Simulation summary

Formula	Space group	System	Method	Remark	Result	experiment
CoSiO$_3$	#51	-	HSE	-	calculated bandgap energy 3.63 eV	-
In$_2$Ba$_3$O$_6$	#139	-1% [110] uniaxial strain	AM05	-	calculated bandgap energy 0.99 eV	unstrained In2Ba3O6 (tetragonal, I4/mmm): band gap 2.8 eV (powder)
NiPdGe$_2$	#26	cell parameters taken from CoNiGe$_2$	r²SCAN	-	electronic density of states near the Fermi level (within about 0.2 eV) 0.256 states/eV per atom	-
SnLa$_2$CaN	#123	-	LDA (VWN)	-	electronic density of states near the Fermi level (within about 0.4 eV) 0.517 states/eV per atom	-
AlSc$_2$N$_3$	#139	-	PBE0	-	calculated bandgap energy 2.04 eV	-
Mg3Sc3Au2	P-62m	-	optB88-vdW	-	electronic density of states near the Fermi level (within about 0.2 eV) 0.854 states/eV per atom	-
GaTi$_3$	#223	-	HSE	-	atomic volume 16.2 Å³ per atom	GaTi3 (P63/mmc): volume 16.54 Å³/atom (diffraction)
LiRbTeCl$_6$	#149	-	GGA-PBEsol	-	elastic stiffness c33 15.29 GPa; elastic stiffness c44 6.32 GPa; ν$_{VRH}$ 0.313; longitudinal sound velocity v$_l$ (polycrystalline) 2.817 km s⁻¹; aggregate shear-wave velocity V$_S$ 1.471 km s⁻¹; Debye temperature derived from elastic moduli 156.7 K	-
Al2BP2As	I-4m2	-	GGA-PBEsol	-	hole effective mass (harmonic mean over directions) 0.288 mₑ; Voigt–Reuss–Hill shear modulus 53.32 GPa; polycrystalline Young's modulus (Hill) 135.3 GPa; elastic stiffness c11 175.9 GPa; elastic stiffness c12 36.14 GPa	-
SnHgCu$_2$Te$_2$Se$_2$	#42	-	r²SCAN	-	ΔH$_f$ -0.25 eV per atom	-
2H-CuScO$_2$	-	-3% [1-100] uniaxial strain	GGA-PBEsol	without LO-TO splitting	highest Γ-point phonon frequency 742 1/cm	-
TiGeO$_4$	#31	-	r²SCAN	-	ΔH$_f$ -2.56 eV per atom	-
Ge$_2$Si$_2$C	#160	biaxially strained by -1.2% in the (0001) plane	optB88-vdW	-	calculated bandgap energy 0.00 eV	-
Hf$_3$Ba$_3$Sb$_2$P$_4$	#2	-	r²SCAN	-	atomic volume 27.1 Å³ per atom	-
PdNiCa	#74	-	GGA-PBEsol	-	compression modulus 107 GPa	-
ordered Mg$_{0.5}$Cd$_{0.5}$S$_{0.5}$Se$_{0.5}$	#25	-	HSE	-	calculated bandgap energy 2.64 eV	-
RhCu3Al4	P4/mmm	-	r²SCAN	-	lowest q = 0 optical phonon frequency ν$_{opt}$ (minus sign if imaginary) 96.43 1/cm	-
LaCuZn2	R3m	-	HSE	doubtful: it includes the strain energy of another functional's geometry	ΔH$_f$ -0.25 eV per atom	-
CS14	R-3m	at 4.5 GPa	SevenNet-0+D3(BJ) (machine-learned potential)	-	lowest q = 0 optical phonon frequency ν$_{opt}$ (minus sign if imaginary) 35.73 1/cm	-
Mo$_2$Ti$_2$C$_3$	#139	-	PET-OMat-S (machine-learned potential)	-	lowest q = 0 optical phonon frequency ν$_{opt}$ (minus sign if imaginary) 175.2 1/cm	-
TiNb$_2$SiC$_4$	#156	-	LDA+SOC	-	calculated bandgap energy 0.00 eV	-
LaKO$_2$	#166	at 5 gigapascals	LDA	-	atomic volume 16.7 Å³ per atom	LaKO2 (R-3m) at ambient pressure: volume 18.49 Å³/atom (diffraction)
YAcNa$_2$S$_4$	#10	-	PET-MAD-S 1.6 (machine-learned potential)	-	lowest q = 0 optical phonon frequency ν$_{opt}$ (minus sign if imaginary) 64.09 1/cm	-
K$_2$NaF$_3$	#139	-	SCAN	doubtful: it includes the strain energy of another functional's geometry	ΔH$_f$ -2.87 eV per atom	-
AgMo$_4$	#87	-	EAM (force field)	-	lowest q = 0 optical phonon frequency ν$_{opt}$ (minus sign if imaginary) 148.1 1/cm	-
AgPt	#164	cell parameters taken from AuAg	r²SCAN	-	ρ$_{ab}$ (phonon-limited, 300 K) 14.58 μΩ·cm; e-ph resistivity at room temperature (I ∥ c) 17.00 μΩ·cm; electron-phonon interaction constant lambda 0.531; electron mean free path at room temperature 7.905 nm	-
SnC$_2$N$_4$	#224	-	r²SCAN	doubtful	hole effective mass (harmonic mean over directions) 1.923 mₑ	-
Zr2VFe3	R-3m	at 4 GPa	MACE-MPA-0 (machine-learned potential)	-	lowest q = 0 optical phonon frequency ν$_{opt}$ (minus sign if imaginary) 132.1 1/cm	-
Al3PAs2	Pmm2	-	r²SCAN	-	hole effective mass (harmonic mean over directions) 0.408 mₑ	-
KNaCdTe2	I-4m2	-	LDA	-	ΔH$_f$ -0.74 eV per atom	-
GaOsCl$_6$	#166	-	AM05	not the ground state; doubtful: it includes the strain energy of another functional's geometry	ΔH$_f$ -0.61 eV per atom	-
AlAs	#136	-	HSE	-	calculated bandgap energy 2.07 eV	AlAs (cubic, F-43m): band gap 2.16 eV (indirect)